Calculated properties

- PtCa2O4 (Cmmm): PBE0-1/3 calculated band-gap energy 4.77 eV
- Cs3RbLi2P2 (Pm), +1.5% uniaxial strain along [100]: HSE06 calculated band-gap energy 1.59 eV
- SnGeSe4 (C2): HSE06 calculated band-gap energy 2.46 eV
- 10H-ZnS (P63mc), -2.4% biaxial strain in the (0001) plane, other dimensions held: r2SCAN calculated band-gap energy 2.87 eV [experimental value: unstrained ZnS (phase not stated): band gap = 3.54 eV (298 K)]
- Ru2Nb2CN (Imm2): HSE06 calculated band-gap energy 0.00 eV
- Co2WSi2 (Fmmm): HSE06 calculated band-gap energy 0.00 eV
- Co2NbZr2 (Immm), +1.2% (001) biaxial strain: HSE06 calculated band-gap energy 0.00 eV
- B2AsP (R3m), SL with (m, n) = (1, 1): vdW-DF-C09 calculated band-gap energy 1.14 eV
- GaSc2N3 (P3m1): HSE06 calculated band-gap energy 3.52 eV
- ordered Mg0.5Cd0.5S (P4/mmm), cell parameters taken from MgCdSe2: HSEsol calculated band-gap energy 1.07 eV
- Al6N5P (P31m), +2.4% biaxial strain in the (0001) plane: DD-PBE0 calculated band-gap energy 4.24 eV
- ordered In0.75Al0.25Sb0.5As0.5 (C2), under 1.5 GPa pressure: DD-r2SCANH+SOC calculated band-gap energy 0.88 eV
- In3ZnSr2 (Cm): TPSS calculated band-gap energy 0.00 eV
- Cd5SrO6 (C2/m): M05 calculated band-gap energy 2.48 eV
- ordered AgInTe0.5S1.5 (C2), cell parameters taken from Ag2Ga2TeS3: HSE06 calculated band-gap energy 1.51 eV
- SrLi2GeS2Se2 (C2): RS-DDH calculated band-gap energy 3.02 eV
- Sn2TiO4 (P42/mbc): HSE06 calculated band-gap energy 2.06 eV [experimental value: band gap = 1.5 eV (powder, surface photovoltage spectroscopy)]
- GaAuCa4 (P4/mmm): r2SCAN calculated band-gap energy 0.00 eV
- RbSnH2 (C2), on the lattice of RbGeH2: HSE06 calculated band-gap energy 2.58 eV
- ordered Mg0.5Cd0.5Pd (Fm-3m): optB88-vdW calculated band-gap energy 0.00 eV
- CdBaB2O5 (C2), cell parameters taken from BaMgB2O5: r2SCAN calculated band-gap energy 3.49 eV
- ordered Sn0.6Ge0.4S2 (P-3m1): HSE06 calculated band-gap energy 1.50 eV
- BiSr2SbO6 (R-3), under 4 GPa pressure: GW (G0W0 from HSE06) calculated band-gap energy 4.00 eV
- full-Heusler AlFe2Nb (Fm-3m), -1% (110) biaxial strain: HSE06 calculated band-gap energy 1.03 eV
- GaAlPdBa (R3m), cell parameters taken from BaPdZnGa: PBEsol calculated band-gap energy 0.00 eV
- Si5Ge (P2_1): HSE06 calculated band-gap energy 1.58 eV
- AlGaInYN4 (Pm): MS-PBEl calculated band-gap energy 1.29 eV
- CdLaSi (Cmcm): HSE06 calculated band-gap energy 0.00 eV
- purple plague (AuAl2) (Fm-3m), -0.5% biaxial strain in the (111) plane: HSE06 calculated band-gap energy 0.00 eV [experimental value: unstrained AuAl2 (Fm-3m): band gap = 0 eV (a metal, no gap)]
- ordered Ta4CoSi0.5Ge0.5 (P422): HSE06 calculated band-gap energy 0.00 eV
- Al3PtWTi (Amm2), -3% [010] uniaxial strain, lateral dimensions fixed: HSE06 calculated band-gap energy 0.00 eV
- InPt4Ba (F-43m): HSE06 calculated band-gap energy 0.00 eV